Simulation summary

Within Boltzmann equation in r2SCAN+rVV10, SiTe (silicon monotelluride) (#36) is found to have a ratio of coherence conductivity κ_c to total lattice thermal conductivity κ_L at 300 K (BTE with the r2SCAN functional) of 0.25 %, a κ_L,max/κ_L,min at 300 K (r2SCAN, BTE) of 8.81, a r2SCAN BTE phonon thermal conductivity κ_ph in the direction of poorest heat conduction at 300 K of 1.58 W/m·K, a r2SCAN BTE mode-averaged phonon linewidth normalized by frequency at 300 K of 0.77 % and a direction-averaged lattice contribution to the thermal conductivity at 300 K from Boltzmann transport theory at the r2SCAN level of 9.56 W/m·K.
Zr15VO32 (#1) was studied in r2SCAN+U, where its volumetric mass density equals 5.69 g/cm^3 and its E_hull (compound itself excluded from the hull) equals 17 meV atom⁻¹.
Within Boltzmann equation in r2SCAN, K3Se2S (P-62m) is found to have a r2SCAN BTE mode-averaged phonon linewidth normalized by frequency at 300 K of 5.93 %.
Within HSE06, CsNbOBr4 (#5) is found to have an average volume per atom of 35.5 Å^3/atom.
Within r2SCAN, with independent particles, antiperovskite Mn3PtN is found to have a film extinction coefficient at 193 nm of 1.92 and a film n at 193 nm of 1.37.
Zr8Sn (#63) (pair: Sn Zr) was studied in a learned potential, in random cells that it relaxed and DFT didn't, where its E_ord (MLIP energies, cells relaxed with the MLIP and not DFT) equals 32 meV atom⁻¹.
Mg3Ag7Ga2 (#139) was studied in r2SCAN, where its calculated electronic band gap equals 0.00 eV.
Within r2SCAN, Cu3Mg2SbO6 (#167) is found to have an E_form of -1.70 eV/atom.
Measurements on Ca2GeO4 (Pnma) find a volume of 14.46 Å³/atom (295 K, diffraction). Within r2SCAN0, Ca2GeO4 (Pnma) is found to have an average volume per atom of 14.3 Å^3/atom.
Within anisotropic Eliashberg theory in r2SCAN, Ti3VC4 (#65) is found to have a T_c (anisotropic Eliashberg, r2SCAN, any SOC correction included) of 3.5 K.
Within r2SCAN, Ca2NdTaO6 (#4) (temperature: 300) is found to have a c-axis phonon thermal conductivity κ_ph at T = 300 K (Boltzmann transport equation, r²SCAN meta-GGA) of 1.97 W/m·K.
Measurements on BaTi4O9 (Pmmn) find a band gap of 3.7 eV and a density of 4.55 g/cm³ (orthorhombic). Within r2SCANh, BaTi4O9 (Pmmn) is found to have a calculated smallest direct gap of 4.41 eV, a calculated band gap in the presence of spin-orbit coupling of 4.15 eV, a volumetric mass density of 4.54 g/cm^3 and an E_hull (compound itself excluded from the hull) of 8 meV atom⁻¹.
ordered Ba1.5Sr0.5LuBiO6 (#115) was studied in r2SCAN, where its average volume per atom equals 15.4 Å^3/atom.
Sr4PdCu3 (#25) was studied in r2SCAN, where its ρ_el-ph (T = 300 K, lowest-resistivity direction) equals 10.87 micro-ohm cm.
Within a calculation of effective masses (r2SCAN on HSE06's structure, without spin-orbit coupling), ordered Cd0.25Zn0.75O (#156) is found to have a conduction-band density of states effective mass of 0.15 m_e, a hole DOS mass of 4.10 m_e, a mean hole effective mass m_h* of 2.54 m_e, a smallest vertical gap to the next band up among states near the conduction band edge of 2.32 eV, an effective electron mass m_n* in the direction of lowest mass of 0.16 m_e and a m*_e along the heaviest axis of 0.17 m_e.
Within HSE06, Sr3(BO3)P (P63/mmc) is found to have a calculated smallest direct gap of 3.19 eV.
Cu2ZnSiTe3S (#8) was studied in r2SCAN+rVV10, where its average volume per atom equals 23.8 Å^3/atom.
The (105) facet of Ba2Zn3As2O2 (#139) was studied in r2SCAN, where its VBM depth below vacuum equals 3.38 eV.
The (10-14) facet of ZrVC2 (#166) was studied in r2SCAN, where its E_vac − E_F equals 3.75 eV.
The (01-12) surface of Fe3Al13 (R3c) (no spin) was studied in r2SCAN, where its surface energy γ equals 1.39 J/m^2.
Within r2SCAN+rVV10, AcSeBr (#14) is found to have a volumetric mass density of 6.01 g/cm^3, an E_hull (compound itself excluded from the hull) of 31 meV atom⁻¹ and a cohesive energy (E_coh) of 5.03 eV/atom.
HoAlGe (Cmcm) was studied in rev-vdW-DF2, where its average volume per atom equals 19.9 Å^3/atom.
Ga4Cr2O9 (P-3c1) (temperature: 300) was studied in r2SCAN, where its fractional four-phonon contribution to the inverse lifetime of heat-carrying phonons at 300 K from Boltzmann transport theory at the r2SCAN level equals 6.0 % and its MFP below which phonons contribute 50% of κ_lat at 300 K (r²SCAN, BTE) equals 87.0 nm.
BaGeTeO6 (#188) was studied in AMSET (on r2SCAN's bands), where its electron mobility in the photodiode equals 28.8 cm2/V·s and its μ_h (photodiode) equals 3.3 cm2/V·s.